Task: estimate the B3LYP result for Rb4GeP4Se12 [Pca2_1] (cell and ions relaxed in r2SCAN+rVV10) (remark: it relaxed far from the starting structure).
Answer: computed least direct gap 2.55 eV

Q: What does B3LYP give for CePO4 [P2_1/c]?
A: The lattice constant a is 6.539 Å, the lattice constant b is 7.109 Å, the lattice constant c is 8.274 Å and the cell angle β is 125.89 degrees.
As measured, it has b = 7.025 Å (powder X-ray diffraction, on the paper's own axes).

Q: What does DFT-LDA give for CuTlSe2 [I-42d]?
A: The computed band gap is 0.0 eV.

Q: What does HSE06+D3 give for CsHoZnTe3 [Cmcm]?
A: The lattice constant a is 4.307 Å, the lattice constant b is 16.330 Å and the lattice constant c is 11.409 Å.
Experimentally, CsHoZnTe3 (Cmcm) has a = 4.376, b = 16.721, c = 11.582 Å (153 K, X-ray diffraction, on the paper's own axes).

Task: estimate the PET-OMATPES (a learned potential that was trained on r²SCAN), at its own relaxed structure and not DFT's result for Sn3Y5 [P6_3/mcm].
Answer: volume 29 Å³/atom
In experiments on it, the volume is 28.03 Å³/atom (diffraction).

Q: What does BLYP give for ZnEuGeS4 [Fddd]?
A: The spin moment of Eu is 6.79 μB.

Task: estimate the DFT (PBE) result for Hg3Tl2Te4 [C2/c].
Answer: computed band gap 0.8 eV
Measurements on Hg3Tl2Te4 (C2/c) find an optical gap of 0.9 eV (at an unstated temperature).

Task: estimate the HSE06 hybrid DFT result for Fe4PrP12 [Im-3] (remark: 4f moments left out).
Answer: magnetic moment 0.0 μB/atom

Q: What does rVV10 give for Ca2Ge [Pnma]?
A: The formation energy is -0.6 eV/atom.

Task: estimate the HSE06 hybrid DFT result for Al14Ca12O33 [I-4].
Answer: formation energy -3.1 eV/atom
Experiment gives Al14Ca12O33 (I-43d) a formation enthalpy of -19414 kJ/mol, or -3.4104 eV/atom (298 K).

Task: estimate the r²SCANh result for chalcopyrite InLiTe2 (cell and ions relaxed in r2SCAN+rVV10).
Answer: computed least direct gap 2.45 eV
As measured, it has a band gap of 1.5 eV (tetragonal, direct).

Q: What does optB88-vdW give for chalcopyrite CuAlS2 [I-42d]?
A: The volume is 19 Å³/atom.
When CuAlS2 (I-42d) is measured, the volume is 18.38 Å³/atom (diffraction).

Task: estimate the HSE06, corrected for spin-orbit coupling result for B2 YAu [Pm-3m].
Answer: formation energy -0.9 eV/atom

Q: What does revTPSS give for V2Ta Laves phase [Fd-3m]?
A: The bulk modulus is 213 GPa.
Experiment gives V2Ta (Fd-3m) a bulk modulus of 194 GPa (C15, 298 K).

Task: estimate the HSE06 hybrid DFT result for trippkeite (CuAs2O4).
Answer: formation energy -1.1 eV/atom

Q: What does r2SCAN meta-GGA give for anglesite (PbSO4) [Pnma] (remark: of the electrons alone, at long wavelengths)?
A: The refractive index is 1.87.
In experiments on it, the refractive index is 1.88 (anglesite, at 589 nm, single value).

Q: What does BEEF-vdW give for perovskite CoKF3 [Pm-3m]?
A: The spin moment of Co is 2.55 μB.
As measured, CoKF3 (Pm-3m) has an ordered moment of 3.33 μB (powder, for Co, neutron diffraction).

Task: estimate the HSE06 hybrid DFT result for CuF [F-43m].
Answer: formation energy -1.0 eV/atom

Task: estimate the DFT (PBE) result for Ru2USi2 [I4/mmm].
Answer: formation energy -0.7 eV/atom

Q: What does PBE+D3 give for KSi2P3 [C2/c]?
A: The volume is 22 Å³/atom.
In experiments on it, the volume is 22.44 Å³/atom (296 K, diffraction).

Q: What does B3LYP give for Cs2CO3 [P2_1/c] (remark: it relaxed far from the starting structure)?
A: The computed band gap is 4.8 eV.

Q: What does HSE06 with spin-orbit coupling give for VAgK2S4 [Fddd] (cell and ions relaxed in r2SCAN+rVV10)?
A: The computed least direct gap is 2.40 eV.

Task: estimate the BLYP result for cubic Sc2O3.
Answer: isotropic shear modulus 79.2 GPa, isotropic Young's modulus 204 GPa, isotropic Poisson's ratio 0.288, elastic constant C11 259 GPa, elastic constant C12 110 GPa and elastic constant C13 110 GPa
Experimentally, it has a shear modulus of 90.52 GPa (sonic resonance), a Young's modulus of 221 GPa and a Poisson's ratio of 0.288 (polycrystal, 99.8% dense, ultrasonic pulse-echo).

Task: estimate the r2SCAN meta-GGA result for C15 Co2Zr [Fd-3m].
Answer: cohesive energy 5.24 eV per atom